[r²SCAN] tetragonal ordered Mg0.2Zn0.8S0.2Te0.8 (space group I-4): hole eff. mass (directional harmonic avg.) = 0.330 mₑ
[GGA-PBEsol] NiAs-type SnCu (space group P63/mmc), -1.2% biaxial strain in the (10-10) plane: volume = 18.1 Å3/atom [lab value: unstrained SnCu (P63/mmc): volume = 19.33 Å³/atom (diffraction)]
[DD-r2SCANH] tetragonal ZnGa2Te4 (space group P-42m): theoretical band gap = 1.53 eV [lab value: ZnGa2Te4 (defect chalcopyrite (uncertain)): band gap = 1.35 eV (298 K)]
[M05] zinc-blende GaSb (space group F-43m): theoretical band gap = 1.48 eV [lab value: band gap = 0.68 eV (zinc-blende, direct)]
[PET-MAD-S 1.6 (machine-learned potential)] trigonal KLiCdTe2 (space group P3m1): elastic stiffness constant C44 = 11.20 GPa, νH = 0.282, longitudinal acoustic velocity (polycrystalline average) = 3.064 km s⁻¹, vt (polycrystal) = 1.689 km s⁻¹, Debye temperature from elastic constants = 176.9 K
[HISS] monoclinic AgHfPO5 (space group C2/c): volume = 13.1 Å3/atom
[GAM] monoclinic Na2In3Br5 (space group C2/m): volume = 36.1 Å3/atom
[GGA-PBEsol] orthorhombic ordered Sr2Al0.5Ga1.5O5 (space group Fmm2): bulk modulus B = 121 GPa
[mBEEF] trigonal BaCa2P2 (space group P-3m1): volume = 31.4 Å3/atom
[rev-vdW-DF2] trigonal TaMo2S2Se4 (space group P3m1) (remark: doubtful: it includes the strain energy of another functional's geometry): heat of formation = -0.67 eV/atom
[PET-MAD-S 1.6 (machine-learned potential)] rhombohedral ordered Sc0.5In0.5N (space group R-3m): heat of formation = -1.08 eV/atom
[PET-MAD-S 1.6 (machine-learned potential)] Ti3TaMoAl (space group I4/mmm): volume = 16.6 Å3/atom
[TASK] tetragonal RbAgSe (space group P4/nmm): theoretical band gap = 2.09 eV
[SevenNet-0 (machine-learned potential)] tetragonal SrPd2SiAs (space group I4mm), on the lattice of SrPd2SiP (remark: without LO-TO splitting): highest phonon wavenumber at q = 0 (without LO–TO splitting) = 346 cm^-1
[GGA-PBEsol] Cr2FeAl (space group Pmmm) (remark: doubtful): first-shell Al bond distance (max.) = 2.894 Å
[LDA] BaCN2 (space group R-3m): volume = 19.4 Å3/atom
[GAM] cubic VPt3 (space group Pm-3m), +3% uniaxial strain along [001]: volume = 15.4 Å3/atom [lab value: unstrained VPt3 (Pm-3m): volume = 14.59 Å³/atom (diffraction)]
[PET-OMAD-S (machine-learned potential)] rhombohedral ZnS (space group R3m), +1.5% biaxial strain in the (0001) plane (remark: without LO-TO splitting): highest phonon wavenumber at q = 0 (without LO–TO splitting) = 332 cm^-1 [lab value: unstrained ZnS (F-43m): highest zone-centre phonon = 277 cm⁻¹ (Raman scattering at room temperature)]
[PET-OMat-S (machine-learned potential)] trigonal TaV2W3C3 (space group P3m1): bulk modulus B = 259 GPa
[r²SCAN] orthorhombic Li4AuNI2 (space group Immm): heat of formation = -0.88 eV/atom
[vdW-DF3-opt2] BeCd3Te3S (space group Cm): hole eff. mass (directional harmonic avg.) = 0.215 mₑ
[rVV10] monoclinic GaAl5Sb5As (space group Cm): volume = 29.3 Å3/atom
[HISS] CH2N4 (space group P1), at 6 GPa: theoretical smallest valence-to-conduction band gap at the same k-point = 7.030 eV
[r²SCAN] orthorhombic ZrIrCu (space group Cmcm), at 5 GPa: lowest zone-center optical phonon frequency (negative if imaginary) = 96.27 cm^-1